Simulation summary

1. baddeleyite-type TiO₂ (space group P2₁/c), shear strain of +1.5% between the [001] and [010] directions: r²SCAN mean distance to the nearest neighbour 1.917 Å, shortest distance from Ti to its first shell of neighbours 1.876 Å, longest distance from Ti to its first shell of neighbours 2.223 Å
2. SrSnO2 (space group P21/m), +2.25% shear strain between [001] and [010]: PBE mean electron effective mass 0.97 m_e
3. anti-CdI2-type Ta₂C, -1% biaxial strain parallel to (0001): PBEsol (remark: doubtful) mean Fermi velocity 3.976 10⁵ m/s
4. Ba3Ti2PbO9 (space group Cmmm): PBE volume 14.1 Å³/atom
5. InLa₂ScO₆ (space group R3): PBE density 6.202 g/cm³, mean distance to the nearest neighbour 2.178 Å, lattice constant a 5.847 Å, lattice constant c 14.47 Å, mean distance from the La site to its 6 nearest neighbours 2.494 Å
6. ordered Zn₁.₅Cd₀.₅Sn₀.₅Si₀.₅O₄ (space group R3m): vdW-DF2 volume 12.4 Å³/atom
7. Fe₂S₂O₉ (space group Fdd2): r²SCAN largest spin moment on one atom 3.090 μB
8. Mg10TlIn (space group C2), -2.4% biaxial strain in the (001) plane: PBEsol volume 22.0 Å³/atom
9. LaGa6 (space group Pm-3m): PBEsol (remark: doubtful: the cell is unstable against strain in DFT) elastic constant C11 107.4 GPa, elastic constant C12 14.36 GPa, elastic constant C44 -22.85 GPa
10. InGa3Te2Se2 (space group P3m1), at 1 GPa: HSE06 (remark: doubtful: the step to a band edge, which was taken from another method's bands, may not hold here) calculated band gap 0.55 eV
11. Sc3BSn (space group Pm-3m): PBEsol (remark: without LO-TO splitting) highest zone-center phonon frequency 488 cm-1
12. ordered Ga₁.₅Al₀.₅O₃ (space group R3): PBEsol lowest optical phonon at the zone centre (negative if imaginary) 165.2 cm⁻¹, mean electronic relative permittivity 4.061, long-wavelength refractive index (mean over directions) 2.015, birefringence (extraordinary less ordinary index) -0.027
13. SnZrS₄ (space group Pc): r²SCAN hole mass (harmonic mean over directions) 0.645 m_e
14. ordered Sn₀.₂₅Ge₀.₇₅ (space group P4̄m2): LDA formation energy 0.04 eV/atom
15. NbPO5 (space group P4/nmm), started as P4/nmm: HSE06 calculated smallest direct gap 5.237 eV
16. ordered Cd₀.₅Hg₀.₅Cl₂ (space group C2/m): PBE+D3(BJ) formation energy -0.92 eV/atom
17. SnAl₂CaO₆ (space group R32), under 5 GPa: PBEsol mean electron effective mass 0.31 m_e
18. fluorite-type SnO₂: PBEsol volume 11.0 Å³/atom; vs measured: SnO2 (P42/mnm): volume = 11.92 Å³/atom (diffraction)
19. SnSrO₃ (space group P4/mbm): MACE-MPA-0 (machine-learned potential) volume 13.7 Å³/atom; vs measured: SnSrO3 (Pnma): volume = 13.13 Å³/atom (diffraction)
20. Bi (space group Im3̄m): LDA density of states within about 0.2 eV of the Fermi level 0.629 states/eV per atom, mean Fermi velocity 14.05 10⁵ m/s, energy relative to the R-3m structure 109.6 meV/atom
21. Ge2SSe, sheet, -1% biaxial strain in its plane: PBEsol (remark: doubtful) mean electron effective mass 0.18 m_e
22. ordered In₀.₅Ga₀.₂₅Al₀.₂₅P (space group Cm): HSE06@PBE calculated band gap 2.05 eV; vs measured: In0.5Ga0.25Al0.25P (alloy, F-43m): band gap = 2.25 eV (disordered alloy, at direct-indirect crossover composition)
23. cubic Ca2Sn (space group Fm-3m): PBEsol formation energy -0.64 eV/atom
24. TaW₃Ge₂Si₆ (space group C2/m): SevenNet-l3i5 (machine-learned potential) shear modulus (Hill average) 90.93 GPa, Young's modulus (Hill average) 238.9 GPa, Poisson's ratio (Hill average) 0.314, longitudinal speed of sound in a polycrystal 5.771 km/s, transverse speed of sound in a polycrystal 3.008 km/s, elastic Debye temperature 411.8 K
25. AlB3N2P2 (space group P3m1), at 0.5 GPa: PBE+D3(BJ) change in volume -0.485 %
26. GaB₃N₂Sb₂ (space group Pmm2): rVV10 volume 16.0 Å³/atom
27. ordered SrHf₀.₅Ti₀.₅O₃ (space group Pmm2): SevenNet-0 (machine-learned potential) volume 13.4 Å³/atom
28. BaI₂ (space group P3̄m1): LDA volume 47.3 Å³/atom; vs measured: BaI2 (Pnma): volume = 42.18 Å³/atom (diffraction)
29. AlBN₂ (space group P4̄m2), +1% biaxial strain parallel to (110): r2SCAN+D3(BJ) volume 8.1 Å³/atom
30. ordered Zr₀.₅Ti₀.₅N (space group C2): PBEsol mean distance from the Zr site to its 6 nearest neighbours 2.228 Å
31. MoTaSe₄ (space group P6̄m2): LDA (remark: doubtful: it includes the strain energy of another functional's geometry) formation energy -0.73 eV/atom
32. TaP (space group P63mc): r²SCAN density 8.998 g/cm³, mean distance to the nearest neighbour 2.405 Å, lattice constant a 3.452 Å, lattice constant c 7.578 Å, mean distance from the P site to its 4 nearest neighbours 2.421 Å; vs measured: TaP (NbAs type, I41md): density = 10.9 g/cm³